Computed values

ZnInSn(110) surface [F-43m] (13.9 Å thick layer) was studied in hybrid DFT (HSE06), where its work function Φ equals 4.15 eV.
Within hybrid DFT (HSE06), a (010)-oriented slab of Sc6SiSe5 (~12 Å thick ({110} of the parent cubic lattice), outermost Sc replaced by Y) is found to have a work function Φ of 2.56 eV.
Within DFT-PBEsol, half-Heusler MgCuSb(110) surface (6.5 Å thick layer) is found to have a work function Φ of 4.31 eV.
Within HSEsol, Sc4Ru2PdGa(11-20) surface [R-3m] (11.4 Å thick layer) is found to have a work function Φ of 3.91 eV.
Within DFT (r2SCAN), Y3RuAl3Sn2(10-10) surface [P-62m] (12.4 Å thick layer) is found to have a work function Φ of 3.30 eV.
Within PBEsol+SOC, a (010)-oriented slab of La3RuSn (thickness t ≈ 7 Å (ordered-cell indices), Lu substitution at the outermost La sites) is found to have a work function Φ of 3.08 eV.
Within hybrid DFT (HSE06), Au2Ag3(100) surface [Fdd2] (9.7 Å thick layer) is found to have a work function Φ of 4.65 eV.
Within r2SCAN+SOC, LuPtSn(10-10) surface [P-62m] (12.8 Å thick layer) is found to have a work function Φ of 3.61 eV.
In experiments on Bi2CuO4 (P4/ncc), the work function is 5.79 eV (film, UPS secondary-electron cutoff). copper bismuth oxide(100) surface [I4/mmm] (7.8 Å thick layer) was studied in r2SCAN+SOC, where its work function Φ equals 5.10 eV.
Pt5Pd3(110) surface [P4/mmm] (3.9 Å thick layer) was studied in r2SCAN+rVV10, where its work function Φ equals 5.62 eV.
YCo2Si2(100) surface [I4/mmm] (5.7 Å thick layer) was studied in DFT-PBEsol, where its work function Φ equals 4.23 eV.
Within DFT-PBEsol, Ta4Ru(100) surface [I4/m] (7.2 Å thick layer) is found to have a work function Φ of 3.92 eV.
Within DFT (LDA), a (001)-oriented slab of Hf2Sn (roughly 14 angstroms thick) is found to have a work function Φ of 4.10 eV.
The (100) surface of BaCu2P2 [P4/nmm] (4.2 Å film) was studied in vdW-DF-cx, where its work function Φ equals 2.95 eV.
A (0001)-oriented slab of Pt3Au2 (≈12-Å-thick layer, film plane {111} in the underlying cubic frame) was studied in DFT (r2SCAN), where its work function Φ equals 5.95 eV.
A neutral sulfur-on-selenium antisite (site 2 of 5) in a sheet of NbMo2SSe5 (calculated in a cell of 27 atoms) was studied in hybrid DFT (HSE06), where its work function Φ equals 5.68 eV.
Within DFT-PBEsol, a (110)-oriented slab of gadolinium chromate(V) (roughly 10 angstroms thick) is found to have a work function Φ of 4.63 eV.
Within DFT (r2SCAN), IrCu3(100) surface [P4/nmm] (4.0 Å thick layer) is found to have a work function Φ of 4.60 eV.
CaIr4Si2(001) surface [P42/mnm] (5.7 Å thick layer) was studied in DFT-PBEsol, where its work function Φ equals 4.66 eV.
Within PBEsol+SOC, BaNd2CoO5(100) surface [Immm] (3.7 Å thick layer) is found to have a work function Φ of 2.61 eV.
HfZr4Zn(110) surface [P4/mmm] (8.9 Å thick layer) was studied in hybrid DFT (HSE06), where its work function Φ equals 3.85 eV.
Within DFT (r2SCAN), MgLaZn(10-10) surface [P-62m] (12.7 Å thick layer) is found to have a work function Φ of 2.75 eV.
SrNiAs2(100) surface [Cmcm] (8.7 Å thick layer) was studied in DFT-PBEsol, where its work function Φ equals 3.60 eV.
Pt2Sn5(10-11) surface [R-3m] (3.9 Å thick layer) was studied in DFT-PBEsol, where its work function Φ equals 4.33 eV.
Within optPBE-vdW, TaNb2Al(110) surface [P4/mmm] (4.8 Å thick layer) is found to have a work function Φ of 4.80 eV.
Within DFT (LDA), the (001) surface of Ti2Ni [I4/mmm] (14.4 Å film) (remark: doubtful) is found to have a work function Φ of 4.11 eV.
Within DFT-PBEsol, La6CN2(110) surface [P-1] (6.2 Å thick layer) is found to have a work function Φ of 2.64 eV.
Within BEEF-vdW, Co5Cu2(11-20) surface [R-3m] (6.2 Å thick layer) is found to have a work function Φ of 4.64 eV.
Within DFT-PBEsol, Cu3In(100) surface [I4/mmm] (9.5 Å thick layer) is found to have a work function Φ of 4.45 eV.
Within rev-vdW-DF2, the (10-10) surface of Ca3IrAl3Si2 [P-62m] (11.8 Å film) is found to have a work function Φ of 2.97 eV.
Ti2IrSi2(010) surface [C2/m] (7.7 Å thick layer) was studied in MGGAC, where its work function Φ equals 4.69 eV.
Sc2PdAu(110) surface [P4/mmm] (7.0 Å thick layer) was studied in DFT (r2SCAN), where its work function Φ equals 3.48 eV.